Calculations on 1T-ZrTe2 (P-3m1) with r²SCAN+D4 yield an E$_{form}$ of -1.06 eV atom⁻¹. As measured, it has a formation enthalpy of -294.1 kJ/mol (powder, 298.15 K, fluorine combustion calorimetry).
With PBE, we obtain for hexagonal BeZrSi (P6$_{3}$/mmc) a mean atomic volume of 14.6 Å^3/atom.
With DD-RSH-CAM with spin-orbit coupling, we obtain for rhombohedral Mg$_{2}$Cu$_{2}$Se$_{2}$S (R3m) a calculated band gap of 2.57 eV.
With r2SCAN, we obtain for CsKSrBr4 (Imma) a magnetization M of 0.00 μB per atom.